Task: estimate the r²SCAN result for tetragonal SrCoO$_{2}$ in P4/nmm, No. 129.
Answer: cell volume per atom 15.4 Å³/atom

Q: What does PBE give for tetragonal KMnSb in P4/nmm, No. 129?
A: The cell volume per atom is 29.3 Å³/atom.
Measurements on it find a volume of 29.00 Å³/atom (diffraction).

Task: estimate the r²SCAN result for tetragonal Ba$_{2}$SrAlO$_{4}$F in P4/nmm, No. 129.
Answer: cell volume per atom 18.2 Å³/atom

Q: What does r²SCAN give for HfOsP in P-62m?
A: The cell volume per atom is 15.0 Å³/atom.

Task: estimate the r²SCAN result for wurtzite LiCl.
Answer: cell volume per atom 20.4 Å³/atom
As measured, LiCl (Fm-3m) has a volume of 17.00 Å³/atom (diffraction).

Task: estimate the r²SCAN+U result for CrVO3 in P63/mmc.
Answer: cell volume per atom 10.4 Å³/atom

Task: estimate the r²SCAN result for CaMgMn2Si2 in P4mm.
Answer: cell volume per atom 18.8 Å³/atom

Q: What does r²SCAN give for tetragonal Mn$_{6}$Co$_{4}$Ga$_{2}$Al$_{3}$ in I4/mmm, No. 139?
A: The cell volume per atom is 12.6 Å³/atom.

Q: What does r²SCAN give for tetragonal perovskite SrHfO$_{3}$?
A: The cell volume per atom is 13.7 Å³/atom.

Task: estimate the r²SCAN result for tetragonal KMnTe$_{2}$ in I-4m2, No. 119.
Answer: cell volume per atom 33.6 Å³/atom

Task: estimate the r²SCAN result for orthorhombic ordered MnAs$_{0.5}$P$_{0.5}$ in Pmma, No. 51.
Answer: cell volume per atom 16.1 Å³/atom

Task: estimate the r²SCAN result for BaZn(CO3)2 in R-3c.
Answer: cell volume per atom 12.4 Å³/atom

Q: What does PBE give for tetragonal SrFe$_{2}$As$_{2}$ in I4/mmm, No. 139?
A: The cell volume per atom is 18.9 Å³/atom.
When it is measured, the volume is 19.04 Å³/atom (diffraction).

Q: What does r²SCAN+U give for rhombohedral Fe$_{3}$CrO$_{6}$ in R32, No. 155?
A: The cell volume per atom is 10.1 Å³/atom.

Q: What does PBE give for tetragonal Ba$_{2}$AlF$_{7}$ in P4$_{2}$/m, No. 84?
A: The cell volume per atom is 17.7 Å³/atom.

Task: estimate the r²SCAN+U result for hexagonal FeF$_{3}$ in P-62c, No. 190.
Answer: cell volume per atom 12.0 Å³/atom
As measured, FeF3 (R-3c) has a volume of 12.98 Å³/atom (diffraction).

Task: estimate the r²SCAN+U result for Fe2Sc3F15 in P4/mmm.
Answer: cell volume per atom 15.6 Å³/atom

Q: What does r²SCAN give for monoclinic Li$_{2}$CO$_{3}$?
A: The cell volume per atom is 9.6 Å³/atom.
Experimentally, it has a volume of 9.74 Å³/atom (diffraction).

Q: What does r²SCAN+U give for CrMoO3 in R-3?
A: The cell volume per atom is 10.8 Å³/atom.

Q: What does r²SCAN give for TiFeCo2 in Fm-3m?
A: The cell volume per atom is 12.3 Å³/atom.

Task: estimate the PBEsol result for B2 ZrCo.
Answer: cell volume per atom 15.4 Å³/atom
Experimentally, it has a volume of 16.29 Å³/atom (diffraction).

Q: What does r²SCAN give for TaRe in Pm-3m?
A: The cell volume per atom is 16.2 Å³/atom.

Q: What does r²SCAN give for hexagonal HfIrSi in P-62m, No. 189?
A: The cell volume per atom is 15.6 Å³/atom.

Q: What does PBE give for tetragonal MnNi$_{5}$Sb$_{2}$ in P4/nmm, No. 129?
A: The cell volume per atom is 13.9 Å³/atom.